Within r2SCAN, ScPb2SbO6 (R3) is found to have a formation energy of -2.1 eV/atom.
Within r2SCAN, LaCl2 (I4/mmm) is found to have a formation energy of -2.4 eV/atom.
Within r2SCAN, Pt2TlNa3Se4 (P21) is found to have a formation energy of -0.8 eV/atom.
PtLiH2 (I41/amd) was studied in r2SCAN, where its formation energy equals -0.3 eV/atom.
Zr2PCl2 (R-3m) was studied in r2SCAN+rVV10, where its formation energy equals -1.8 eV/atom.
Within r2SCAN+rVV10, ZnBe2Cl6 (Ccce) is found to have a formation energy of -1.6 eV/atom.
VO2F·H2O (Cm) was studied in r2SCAN+rVV10, where its formation energy equals -1.9 eV/atom.
Na2SnO2 (Pbcn) was studied in r2SCAN+rVV10, where its formation energy equals -1.6 eV/atom.
Within PBEsol, Be3Li4Na3Cl13 (P63) is found to have a formation energy of -1.7 eV/atom.
Within r2SCAN+rVV10, VNa3S4 (P-43n) is found to have a formation energy of -1.2 eV/atom.
Within r2SCAN+rVV10, BiPbTh2Po2 (P-4m2) is found to have a formation energy of -0.9 eV/atom.
Within vdW-DF3-opt2, BiTeBr (P3m1) is found to have a formation energy of -0.5 eV/atom. When it is measured, the formation enthalpy is -127.2 kJ/mol (298 K, from decomposition vapour pressure data).
Lu2Au3 (I4/mmm) was studied in r2SCAN, where its formation energy equals -0.9 eV/atom.
Within PBE0, CaAuCl3 (P2/m) is found to have a formation energy of -1.6 eV/atom.
Within r2SCAN, NaTlI2O6 (R3) is found to have a formation energy of -0.7 eV/atom.
TlCsI3 (Cm) was studied in r2SCAN+rVV10, where its formation energy equals -0.9 eV/atom.
Within LDA, SrHgOSe (R3m) is found to have a formation energy of -1.4 eV/atom.
Y2CI2 (R-3m) was studied in rev-vdW-DF2, where its formation energy equals -1.1 eV/atom.
Within r2SCAN+U, NiNaKO3 (C2/c) (no spin) is found to have a formation energy of -1.2 eV/atom.
Heusler InAg2Li was studied in r2SCAN, where its formation energy equals -0.2 eV/atom.
MgGe3Te4 (R3m) was studied in r2SCAN+rVV10, where its formation energy equals -0.3 eV/atom.
SrCaI2Br2 (C2/m) was studied in r2SCAN+rVV10, where its formation energy equals -2.1 eV/atom.
CuNb10Ti (P4mm) was studied in r2SCAN, where its formation energy equals 0.0 eV/atom.
NaB2P2 (P-3m1) was studied in r2SCAN, where its formation energy equals -0.3 eV/atom.
Within r2SCAN, Sn2InCuP4 (I-4) is found to have a formation energy of -0.2 eV/atom.
Within r2SCAN, Li8GeO6 (P63cm) is found to have a formation energy of -2.1 eV/atom.
Sn2CdCaO6 (Imm2) was studied in HSE06, where its formation energy equals -1.8 eV/atom.
Within r2SCAN+rVV10, Zr2Ni2GaSb (P-4m2) is found to have a formation energy of -0.8 eV/atom.
Within r2SCAN+rVV10, Ge2As (R-3m) is found to have a formation energy of 0.0 eV/atom.
Th2GeN2Se2 (R-3m) was studied in r2SCAN, where its formation energy equals -1.6 eV/atom.
Within r2SCAN+rVV10, CsLiN2H4 (P6222) is found to have a formation energy of -0.5 eV/atom.
ε-HfH2 (I4/mmm) was studied in r2SCAN, where its formation energy equals -0.5 eV/atom. Measurements on HfH2 (I4/mmm) find a formation enthalpy of -0.456 eV/atom.